crystal; space group; system; lab value; theory; remark; result
monoclinic BaSr2O3; C2/m; -; -; PBEsol; -; "transverse speed of sound in a polycrystal 2.991 km/s; elastic Debye temperature 377.3 K"
tetragonal Sr2Mn3Bi2O2; I4/mmm; spins ferromagnetic; -; PBEsol; -; net moment 0.96 μB per atom
tetragonal CuRuTi2; P4/mmm; -; -; PET-OMat-S (machine-learned potential); -; energy of formation -0.40 eV per atom
rhombohedral Pb3Cd2Se5; R-3m; -; -; PBEsol; -; volume 25.8 Å³ per atom
tetragonal Ba2NiP2; I4/mmm; -; -; PBEsol; -; net moment 0.17 μB per atom
monoclinic MgSiAsP; C2; C2 order; -; HSE06; -; calculated band gap 1.83 eV
orthorhombic Si3GeC4; Amm2; at 12 GPa; -; LDA; -; volume 10.5 Å³ per atom
monoclinic sulphur trioxide (SO3); P2_1/c; -1% uniaxial strain along [001]; unstrained SO3 (P21/c): volume 13.78 Å³/atom (diffraction); r2SCAN+D3(BJ); -; volume 12.5 Å³ per atom
monoclinic C6H8O5; P2/c; -; -; HSE06+D3; -; calculated smallest direct gap 4.303 eV
Zr3Mo3Ge2Si; P-62m; -; -; r2SCAN+rVV10; -; volume 17.1 Å³ per atom
rock-salt zinc oxide; Fm-3m; -0.5% uniaxial strain along [111]; unstrained ZnO (wurtzite, P63mc): hole mass 0.59 m_e; mBJ; doubtful; hole mass (harmonic mean over directions) 0.953 m_e
monoclinic Ba5SnS6; C2/m; +3% biaxial strain in the (100) plane, other dimensions held; -; PET-OMat-S (machine-learned potential); -; "energy relative to the unstrained cell 16.27 meV/atom; mean in-plane stress, positive in tension 2.570 GPa"